formula & space group & case & method & remark & result & experimental value \\
\hline
SiGe5P8 & Pm & - & PET-OMat-S (machine-learned potential) & - & volume 23.3 Å³ per atom & - \\
PbSeO3 & P21/m & +1% uniaxial strain along [100], other dimensions held & PBE0@PBE & - & theoretical direct band gap 4.690 eV & unstrained PbSeO3 (P21/m): band gap = 3.17 eV \\
hexagonal gallium monophosphide & - & - & DFT (PBE) & - & VRH shear modulus G 50.54 GPa; VRH-averaged elastic modulus E 124.0 GPa; C11 149.3 GPa; C12 45.85 GPa; C13 29.46 GPa & GaP (F-43m): shear modulus = 56 GPa (polycrystal, 298 K), Young's modulus = 140 GPa \\
CrMoO6 & P4mm & - & SevenNet-l3i5 (machine-learned potential) & - & volume 15.4 Å³ per atom & - \\
FeCoSn2 & P6/mmm & +3.6% biaxial strain in the (0001) plane & MACE-MPA-0 (machine-learned potential) & - & E_strain 34.71 meV atom⁻¹; average in-plane stress (tensile positive) 8.096 GPa & - \\
wurtzite AlAs & P63mc & - & PBE+D3 & - & volume 23.2 Å³ per atom & AlAs (F-43m): volume = 22.67 Å³/atom (diffraction) \\
one-dimensional long-period superstructure PdCu3 & P4/mmm & [001]–[100] shear strain: +3.6% & DFT (PBEsol) & - & mean nearest-neighbour (NN) spacing 2.533 angstrom; minimum first-shell coordination distance d_min of Cu 2.523 angstrom; longest Cu–neighbour distance in the first coordination sphere 2.638 angstrom & - \\
ZrCr2Nb2N5 & Imm2 & - & DFT (PBE) & not the ground state & ΔH_f -0.88 eV per atom & - \\
rock-salt barium monoselenide & Fm-3m & - & DFT (r2SCAN) & - & Voigt-Reuss-Hill Poisson ratio ν_VRH 0.250; polycrystalline longitudinal sound velocity 3.754 km s⁻¹; transverse acoustic velocity v_T in polycrystalline form 2.166 km s⁻¹; θ_D^el 215.5 K & - \\
Ge7Sn & P3m1 & (0001) biaxial strain, ε = -3% & DFT (PBE) & without LO-TO splitting & highest Γ-point phonon frequency 282 cm⁻¹ & Ge0.875Sn0.125 (alloy, diamond cubic, biaxially strained, Fd-3m): highest zone-centre phonon = 295 cm⁻¹ (film, 125 K, Raman spectroscopy) \\
Dy2MnFe4Ge8 & P-3m1 & - & DFT (PBE) & 4f levels left out & theoretical gap between occupied and unoccupied bands at the sampled k-points (may overestimate the band gap, reported as 0 below 0.1 eV) 0.00 eV & - \\
Ge3Sn3N8 & P-6 & - & DFT (PBE) & - & VRH shear modulus G 51.84 GPa; VRH-averaged elastic modulus E 132.9 GPa; C11 162.8 GPa; C12 81.15 GPa; C13 40.73 GPa & - \\
shandite Ni3Sn2S2 & - & (10-10) biaxial strain, ε = +0.5% & DFT (PBEsol) & - & theoretical VBM–CBM gap 0.00 eV & unstrained Ni3Sn2S2 (R-3m): band gap = 0 eV (metallic, no gap) \\
Fe3Pt2 & P4/mmm & in the ferromagnetic phase & DFT (PBE) & - & ΔH_f -0.16 eV per atom & - \\
orthorhombic perovskite strontium tin oxide & Pnma & - & RPBE & - & hole effective mass m_h* harmonically averaged over directions 2.041 m_e & - \\
ScAl3O6 & Cm & (100) biaxial strain, ε = +3.6% & DFT (PBEsol) & - & hole effective mass m_h* harmonically averaged over directions 4.453 m_e; E_strain 22.93 meV atom⁻¹; average in-plane stress (tensile positive) 9.752 GPa & - \\